orthorhombic AlCuNb (Imma) / HSE06 / Debye temperature from elastic constants 518.5 K
orthorhombic GaV₃C (Cmcm) / optB88-vdW / calculated band gap Eg 0.00 eV
tetragonal Al₅Ag₂Ti (I4/mmm), keeping the TiCo₂Al₅ lattice / HSE06 / DOS within ~0.2 eV of EF 0.279 states/eV per atom / polycrystalline shear modulus in the Voigt-Reuss-Hill approximation 82.73 GPa / Hill Young's modulus EH 220.7 GPa / C11 321.9 GPa / C12 137.5 GPa / C13 204.9 GPa
orthorhombic GaAl₃Au₂Rh₄Mn₂Ti₄ (Fmm2), -1.5% strain applied along the [010] axis / HSEsol / calculated band gap Eg 0.00 eV
trigonal Sc₆O (P3̄1m), (0001) in-plane biaxial strain of -3.6% / PBEsol / atomic volume 19.2 A^3/atom
TaMoSi2C4 (P3m1), P3m1 order with 10% unlike pairs / HSE06 / calculated band gap Eg 0.00 eV
cubic InRu₂Ta (Fm3̄m), +2.25% shear deformation between [110] and [001] / PBEsol (remark: doubtful: the average over energy may be far from the value at the Fermi level itself, and can even change the other way) / DOS within ~0.2 eV of EF 0.149 states/eV per atom
trigonal EuCd₂Sb₂ (P3̄m1) / HSE06 (remark: doubtful: it includes the strain energy of another functional's geometry) / formation enthalpy -0.61 eV/atom
orthorhombic In₂Au (Pnma), (001) in-plane biaxial strain of -1% / PBEsol / atomic volume 21.6 A^3/atom; vs observed: unstrained In2Au (Fm-3m): volume 22.91 Å³/atom (diffraction)
rhombohedral W₂CrTaC₃ (R3m), keeping the TaNbW₂C₃ lattice / r2SCAN / mean nearest-neighbor separation 2.128 Å / average Cr-site bond length (3 nearest neighbors) 1.961 Å
tetragonal MnNb₈ (I4/mmm) / PBEsol+DMFT / largest persistent d-electron local moment in the paramagnet 0.516 μ_B / largest instantaneous d-shell moment m_inst 2.064 μ_B / ratio of the quasiparticle effective mass to the band mass 1.194
orthorhombic Ni₅Si (Cmmm), (001) in-plane biaxial strain of -0.8% / r2SCAN / calculated band gap Eg 0.00 eV